First-principles data

Formula & Space group & Method & Remark & Result & observed \\
\hline
ThRhSbN & P4/nmm & DFT (r2SCAN) & - & magnetization M 0.00 μ_B/atom & - \\
Cu₂Cd Laves phase & P6₃/mmc & DFT (r2SCAN) & - & ΔE_f 0.00 eV/atom & Cu2Cd (MgZn2 type (C14), P63/mmc): formation enthalpy -6.4 kJ/mol, or -0.022 eV/atom (298 K) \\
RaIr2 & Fd-3m & DFT (PBE) & - & ΔE_f 0.18 eV/atom & - \\
HfNBr & Pmmn & DD-r2SCANH with spin-orbit coupling & - & calculated VBM–CBM gap 3.93 eV & - \\
TiSi₂N₄(0001) surface & P3̄m1 & r2SCAN+rVV10 & - & ionisation energy 6.22 eV & - \\
CsErZnSe₃ & Cmcm & hybrid DFT (HSE06) & 4f levels left out & calculated VBM–CBM gap 3.05 eV & optical gap 2.56 eV (for the face normal to the 10.9 Å axis, at an unstated temperature, by optical absorption, on a single crystal) \\
ZrSe₃ & P2₁/m & r2SCAN+rVV10 & - & magnetization M 0.00 μ_B/atom & - \\
hydrogen dissolved in Mo alloyed with 150 ppm Sc at 95 °C & - & PBE with harmonic transition-state theory and trapping & - & log₁₀ of the effective diffusivity D_eff in m²/s -9.396 & - \\
Gd₂PtAl₄Si₂(001) surface & I4/mmm & DFT (r2SCAN) & - & dissociation barrier of adsorbed H₂ (r2SCAN) 0.52 eV; r²SCAN barrier height E_b for dissociative chemisorption of gaseous H₂ 0.34 eV; r2SCAN dissociative adsorption energy of H₂ (adjacent fragments) -0.34 eV; r2SCAN transition-state energy for H₂ dissociation 0.34 eV; r2SCAN-calculated energy of nondissociative adsorption of H₂ -0.17 eV & - \\
La₂Rh₂Ga(111̄) surface & C2/c & PET-MAD & - & E_ads(N₂, molecular) (MLIP energies and geometries) -1.45 eV & - \\
GaN: the GaN(10−10) surface with 1 Mg and 1 O added, structure a90fac & - & PBEsol & - & total energy change from the initial state 0.10 eV & - \\
MnFeCo₄Ge₂ & Amm2 & DFT (r2SCAN) & - & largest atomic magnetic moment 3.32 μ_B; μ_0M_s 1.38 T; magnitude of the spin polarisation P at the Fermi energy 99 %; energy change from FM to the most stable non-FM ordering 134 meV per magnetic atom & - \\